With AM05, we obtain for MgAu2ZnSn (P3m1) (remark: doubtful: it includes the strain energy of another functional's geometry) an energy of formation of -0.3 eV/atom.
With PBEsol, we obtain for Zr3Rh (Pm-3n) a density of states within about 0.2 eV of the Fermi level of 1.248 states/eV per atom, an elastic constant C11 of 180.3 GPa, an elastic constant C12 of 110.2 GPa and an elastic constant C44 of -13.81 GPa.
Calculations on NaBaSF (No. 129) (ε_[001] = +3.6%, uniaxial) with r2SCAN (remark: without LO-TO splitting) yield a top optical phonon of 320 cm-1.
Calculations on Hg3Ga3S3Te2Se (No. 157) with LDA yield an energy of formation of -0.3 eV/atom.
Calculations on Nb3SnS8 (No. 164) with HSE06+D3(BJ) yield an elastic constant C33 of 60.63 GPa, an elastic constant C44 of 22.44 GPa, a highest zone-centre vibration of the computed cell of 361.2 cm⁻¹ and a Poisson's ratio (Hill average) of 0.167.
With HSE06, we obtain for HfZr3Pt2 (No. 99) a density of states within about 0.2 eV of the Fermi level of 0.413 states/eV per atom.
Calculations on HfSnS2Te2 (No. 164) with rVV10+SOC yield a density of states within about 0.2 eV of the Fermi level of 0.239 states/eV per atom.
With LDA (VWN), we obtain for cubic perovskite CsHgF3 (-2.4% equibiaxial strain in (111)) (remark: doubtful) a hole mass (harmonic mean over directions) of 0.810 m_e.
With PET-OMat-S (machine-learned potential), we obtain for Zn2SnGeP4 (No. 82) a volume of 22 Å³/atom.
With vdW-DF2, we obtain for ZrV2S4Se2 (P-3m1) a net moment of 0.2 μB/atom.
Calculations on Zr3Sc3Ru2Pd4 (No. 139) (+1.6% equibiaxial strain in (110), other strain components zero) with PBEsol (remark: without LO-TO splitting) yield a top optical phonon of 250 cm-1.
With r2SCAN+D4, we obtain for sodium indate (No. 166) a lowest optical phonon at the zone centre (negative if imaginary) of 156.9 cm⁻¹, a mean electronic relative permittivity of 3.572, a long-wavelength refractive index (mean over directions) of 1.890 and a birefringence (extraordinary less ordinary index) of -0.214.
Calculations on Na3Li3H4At2 (No. 21) with r2SCAN yield a mean electronic relative permittivity of 3.906 and a long-wavelength refractive index (mean over directions) of 1.976.
Calculations on titanium tritelluride (No. 11) with HSE06+D3(BJ) yield an energy of formation of -0.6 eV/atom.
Calculations on LiScSTe (No. 156) (same cell size and shape as LiLuSTe) with LDA (VWN) yield a computed band gap of 1.1 eV.
With HSE06, we obtain for Si2CN4 (No. 41) (+1% equibiaxial strain in (001)) a computed smallest direct gap of 5.836 eV.
Calculations on AgGePSe (R3m) with PET-OMat-S (machine-learned potential) yield a bulk modulus of 54 GPa.
Calculations on ZrNb (Pm-3m) with mBEEF yield a computed band gap of 0.0 eV.
With r2SCAN, we obtain for In2Ga3P2As3 (R3m) a lattice constant a of 4.070 Å, a lattice constant c of 50.09 Å, a density of 5.029 g/cm³ and a mean distance to the nearest neighbour of 2.460 Å.
With rev-vdW-DF2, we obtain for orthorhombic silicon disulfide a volume of 24 Å³/atom. In experiments on it, the volume is 24.96 Å³/atom (diffraction).
Calculations on FrRbNa2OBr2 (No. 107) with r2SCAN (remark: doubtful: two programs disagree under PBEsol) yield a lattice constant c of 18.15 Å.
Calculations on La2Pt2Al (No. 71) with MS-B86bl yield a volume of 23 Å³/atom.
Calculations on LaPt5Al2 (I4/mmm) with PBEsol yield an elastic constant C33 of 228.4 GPa, an elastic constant C44 of 59.74 GPa, a Poisson's ratio (Hill average) of 0.367, a longitudinal speed of sound in a polycrystal of 4.048 km/s, a transverse speed of sound in a polycrystal of 1.856 km/s and an elastic Debye temperature of 245.7 K.
Calculations on Fr2KScI6 (Fm-3m) with HISS yield a computed band gap of 4.0 eV.
Calculations on chalcopyrite ZnSnAs2 (I-42d) (+0.5% biaxial strain in the (001) plane) with HSE06 yield a strain normal to the (001) plane of -0.455 %.
Calculations on PtCuPSe2 (No. 36) with r2SCAN yield a density of 8.026 g/cm³, a mean distance to the nearest neighbour of 2.341 Å, a lattice constant a of 3.805 Å, a lattice constant b of 16.40 Å, a lattice constant c of 5.935 Å and a mean distance from the Se site to its 4 nearest neighbours of 2.427 Å.
Calculations on AgPd5Al4 (P4/mmm) with PET-OMat-S (machine-learned potential) yield a volume of 15 Å³/atom.
With MS0, we obtain for CrB-type YGe (No. 63) ([010]–[100] shear strain: +2.4%) a computed band gap of 0.0 eV. In the lab, unstrained YGe (Cmcm) shows a band gap of 0 eV (metallic, no gap).
With r2SCAN, we obtain for Ru2CoCu (No. 166) a volume of 13 Å³/atom.
With OFR2, we obtain for FeCo4Mn (No. 191) (ε_[0001] = -1.2%, uniaxial) (remark: doubtful) a density of states within about 0.2 eV of the Fermi level of 0.920 states/eV per atom, a spin polarisation near the Fermi level of -40.57 % and a largest spin moment on one atom of 3.149 μB.
With r2SCAN, we obtain for V2MoO8 (No. 35) (ε_[001] = -1%, uniaxial) an energy relative to the unstrained cell of 0.175 meV/atom and a uniaxial stress, positive in tension of -0.443 GPa.
Calculations on LaNaOS (P4/nmm) with optB88-vdW yield an energy of formation of -2.7 eV/atom.